DFT results

When Mn4Fe2PbAs in P-4m2 is calculated with r²SCAN, the magnetic moment per atom is 2.01 μ_B/atom.
When Fe6PtPd in Fm-3m is calculated with PBEsol+SOC, the magnetic moment per atom is 2.05 μ_B/atom.
We ran LDA on TiTaO4 in I-4m2 and found that its magnetic moment per atom is 0.12 μ_B/atom.
We ran r²SCAN on HIMnO in No. 36 and found that its magnetic moment per atom is 0.00 μ_B/atom.
When AlRhU in No. 189 (uniaxial strain ∥ [0001]: +2.25%, transverse dimensions constant) is calculated with PBEsol+SOC, the magnetic moment per atom is 0.51 μ_B/atom. When AlRhU (P-62m) is measured, the net moment is 0.35 μB/atom (at 2 K, by magnetometry, on a single crystal).
We ran GGA-PBEsol on Br6CsOs in No. 166 (P = 1 GPa) (remark: doubtful: two programs disagree under PBEsol) and found that its magnetic moment per atom is 0.37 μ_B/atom.
We ran WC on a sheet of AmOI and found that its magnetic moment per atom is 2.00 μ_B/atom.
We ran r2SCAN+rVV10 on Se8SnTa2V in No. 156 and found that its magnetic moment per atom is 0.10 μ_B/atom.
We ran r²SCAN on Mg2MnO6W in No. 14 (ferromagnetic configuration) and found that its magnetic moment per atom is 0.50 μ_B/atom.
When Co2In3Mn in No. 123 is calculated with GGA-PBEsol, the magnetic moment per atom is 0.41 μ_B/atom.
When CoGaRuTa in No. 216 (+1% isotropic strain within the (111) plane) is calculated with LDA (VWN), the magnetic moment per atom is 0.19 μ_B/atom.
We ran MS0 on MnP2 in P6/mmm (remark: not the ground state; doubtful: this method may have relaxed the cell to another structure than the given one) and found that its magnetic moment per atom is 0.23 μ_B/atom.
When GaNiO6Si2 in No. 146 (50% unlike-species pairs, R3 ordering) is calculated with HSE, the magnetic moment per atom is 0.20 μ_B/atom.
We ran optB88-vdW on FeZn in No. 123 and found that its magnetic moment per atom is 1.13 μ_B/atom.
When Sb2U in No. 129 (under uniaxial strain of +1.5% in the [100] direction) is calculated with MS1, the magnetic moment per atom is 0.00 μ_B/atom.
When MnNiS3Se in No. 8 is calculated with LDA, the magnetic moment per atom is 0.38 μ_B/atom.